First-principles data

r2SCAN predicts that TiAl2Ge [I4/mmm] has an incompressibility of 119 GPa.
r2SCAN+rVV10 predicts that In3SbS2 [Pmn21] has a formation energy of -0.44 eV per atom.
r2SCAN predicts that Pt3 Th1 [R3̄m] has a net spin moment of 0.00 μB/atom.
revTPSS gives Co16 Ge12 Nb15 Si4 Ti1 [I4̄3m] a crystal density of 7.85 g/cm3 and a density of states at the Fermi level of 0.33 per eV per atom.
BEEF-vdW, on RPBE's structures gives a (0001)-oriented N2 Na1 O2 Ti3 surface [R3̄m] (slab: large) a BEEF-vdW-computed energy of adsorption for CO of -0.51 eV.
r2SCAN predicts that the (001) facet of titanium monosilicide (TiSi) [Pnma] has a work function Φ of 4.03 eV.
r2SCAN predicts that Al1 C3 Ga1 Ti4 [P2/m] has a crystal density of 4.83 g/cm3, a cohesion energy of 6.14 eV per atom and a density of states at the Fermi level of 0.202 per eV per atom.
When FeGaO3 (orthorhombic Pc2_1n, Pna21) is measured, the saturation moment per atom is 0.09 μB (ceramic, 5 K, vibrating sample magnetometry). r2SCAN+U predicts that LiNbO3-type gallium ferrite [R3c] has a net spin moment of 0.00 μB/atom.
r2SCAN+rVV10 gives InAl2Sb3 [P3m1] a crystal density of 4.78 g/cm3 and a cohesion energy of 3.30 eV per atom.
PBEsol predicts that Mg2 Pt2 Rh1 [I4/mmm] has a crystal density of 11.95 g/cm3 and a density of states at the Fermi level of 0.53 per eV per atom.
r2SCAN predicts that Y2RhAs2 [P63/mmc] has a volume per atom of 21.9 Å³/atom.
r2SCAN gives a (101̄1)-oriented Fe4 Hf1 Sc1 surface [P6₃mc] an E_surf of 2.35 J m⁻².
r2SCAN gives Al2 Po1 Ti4 [P4/nmm] a formation energy of -0.34 eV per atom.
r2SCAN+rVV10 predicts that Ag2 Ge1 Se4 Sr1 [I222] has a net spin moment of 0.00 μB/atom.
HSE06 predicts that Ca1 La2 O6 Zr1 [P2₁/c] has a calculated band gap of 6.13 eV.
r2SCAN gives a (001)-oriented Ba1 In1 N2 Sc3 surface [P4/nmm] an E_surf of 0.21 J m⁻².